DFT results

Task: estimate the MACE-MPA-0 (machine-learned potential) result for Co$_{11}$Pd$_3$ [P3m1].
Answer: volume 12.0 Å³ per atom

Task: estimate the GFN1-xTB (tight binding) result for ZrS$_2$ [Fm-3m].
Answer: E − E(P21/c) 81.37 meV atom⁻¹

Q: What does DFT (LDA) give for a sheet of CdBr2 (on the lattice of CdCl2)?
A: The ionization potential (IP) is 7.17 eV.

Task: estimate the PBEsol+D3(BJ) result for PbGeCS [P3m1] (remark: doubtful).
Answer: average DOS within approximately ±0.2 eV of the Fermi level 0.095 states/eV per atom

Q: What does MACE-MPA-0 (machine-learned potential) give for Pd4GeSn [P-6m2] (remark: without LO-TO splitting)?
A: The highest-frequency Γ mode without LO–TO splitting is 210 1/cm.

Task: estimate the CHGNet 0.3.0+D3(BJ) (machine-learned potential) result for HfZr$_3$O$_8$ [Amm2] (uniaxially strained by +1.5% along [010]).
Answer: total energy per atom referenced to zero strain 1.284 meV atom⁻¹ and uniaxial stress σ (positive in tension) 2.481 GPa

Task: estimate the RPBE result for CaMnF2I2 [R-3m] (on the lattice of CaHgF2I2).
Answer: largest single-site spin moment (m$_{max}$) 4.363 μ_B

Task: estimate the DFT (LDA) result for W3MoSe4Te3S [Pm] (+1.12% shear strain between [100] and [010]).
Answer: calculated E$_g$^dir 0.801 eV

Q: What does PET-OMat-S (machine-learned potential) give for cubic Laves phase CaNi$_2$?
A: The E$_f$ is -0.19 eV per atom.

Task: estimate the MACE-MPA-0 (machine-learned potential) result for ScAl$_3$O$_6$ [R3].
Answer: bulk modulus B$_0$ 159 GPa

Q: What does RPBE give for SrAu$_5$ [P6/mmm]?
A: The average DOS within approximately ±0.2 eV of the Fermi level is 0.370 states/eV per atom.

Q: What does PET-MAD-S 1.6 (machine-learned potential) give for HfZrC$_2$ [R-3m] ((0001) in-plane biaxial strain of +1%)?
A: The total energy per atom referenced to zero strain is 3.610 meV atom⁻¹ and the mean in-plane normal stress in the tension-positive convention is 4.464 GPa.

Task: estimate the DFT (PBE) result for BaSrRu$_2$O$_6$ [P4/mmm] ((001) in-plane biaxial strain of -3%).
Answer: unit-cell parameter a 3.890 Å, lattice constant c 8.246 Å, ρ 6.960 g/cc, mean distance to the closest neighbouring atom 2.130 Å, minimum first-shell distance around Sr 2.751 Å and distance from Sr to its farthest first-shell neighbor 2.782 Å

Q: What does BLYP give for Hf$_5$S$_7$Se$_3$ [P3m1] (remark: doubtful: it includes the strain energy of another functional's geometry)?
A: The E$_f$ is -1.51 eV per atom.

Task: estimate the PBE0@PBE result for B2CS [R3m].
Answer: calculated band gap 2.48 eV

Task: estimate the DFT (PBE) result for GeSi$_2$ [P-3m1] (under uniaxial strain of +2.4% in the [1-100] direction, other dimensions fixed).
Answer: m$_h$* (harmonic average over directions) 0.162 m_e

Q: What does DFT (r2SCAN) give for AuCu3-type YPt$_3$ (remark: doubtful)?
A: The average DOS within approximately ±0.2 eV of the Fermi level is 0.643 states/eV per atom and the mean carrier speed at the Fermi energy is 4.306 10⁵ m/s.

Task: estimate the DFT (r2SCAN) result for RhCuAl$_2$ [P4/mmm].
Answer: ρ 6.991 g/cc, mean distance to the closest neighbouring atom 2.570 Å, unit-cell parameter a 2.967 Å, lattice constant c 5.946 Å and average distance from the Cu site to its 8 nearest neighbors 2.568 Å

Task: estimate the DFT (r2SCAN) result for LiPdFeF6 [P-31c].
Answer: largest single-site spin moment (m$_{max}$) 4.230 μ_B

Task: estimate the PET-OMat-S (machine-learned potential) result for TiNbCrN$_3$ [Imm2].
Answer: lowest ω$_{opt}$(Γ) (< 0 if imaginary) -132.4 1/cm

Q: What does DFT (PBE) give for InGaAlSb$_3$ [P3m1] ((0001) in-plane biaxial strain of +1%)?
A: The lattice strain perpendicular to the (0001) planes is -0.507 %.

Task: estimate the DFT (r2SCAN) result for Pb$_2$ZrTiO$_6$ [R3m] (remark: doubtful: it includes the strain energy of another functional's geometry).
Answer: E$_f$ -2.66 eV per atom

Q: What does GLLB-SC give for a 2D form of WMoS$_4$ (-1.5% equibiaxial in-plane strain) (remark: doubtful)?
A: The CBM effective mass is 0.66 m_e.

Q: What does DFT (PBEsol) give for BaCdMoWO8 [I-4]?
A: The ρ is 6.376 g/cc, the mean distance to the closest neighbouring atom is 1.904 Å, the unit-cell parameter a is 5.434 Å, the lattice constant c is 11.60 Å and the average distance from the Cd site to its 8 nearest neighbors is 2.498 Å.

Q: What does DFT (PBE) give for fcc Co?
A: The volume is 10.9 Å³ per atom.
Experimentally, it has a volume of 11.13 Å³/atom (diffraction).

Task: estimate the DFT (PBEsol) result for KTiSe2 [R3m] (-4.5% biaxial strain in the (0001) plane, other dimensions held).
Answer: total magnetic moment per atom 0.00 μ_B/atom

Task: estimate the DFT (PBEsol) result for ReSSe [P-6m2] (at the lattice parameters of WSSe).
Answer: total magnetic moment per atom 0.03 μ_B/atom

Task: estimate the DFT (PBEsol) result for Na4SnO3 [Cc] (-0.8% biaxial strain in the (100) plane).
Answer: CBM effective mass 1.39 m_e

Q: What does DFT (PBEsol) give for Sr3Mn2O5Br2 [I4/mmm]?
A: The ρ is 5.185 g/cc, the mean distance to the closest neighbouring atom is 2.299 Å, the unit-cell parameter a is 3.930 Å, the lattice constant c is 25.41 Å and the average distance from the Mn site to its 5 nearest neighbors is 1.957 Å.

Task: estimate the DFT (PBE) result for HgZnO$_2$ [P3m1].
Answer: E$_f$ -0.76 eV per atom

Q: What does DFT (PBEsol) give for SiPd [P63/mmc]?
A: The E$_f$ is -0.46 eV per atom.
In experiments on SiPd (Pnma), the formation enthalpy is -57.8 kJ/mol.

Task: estimate the DFT (PBE) result for RbBiZr$_2$O$_6$ [P4/mmm].
Answer: calculated E$_g$^dir 2.560 eV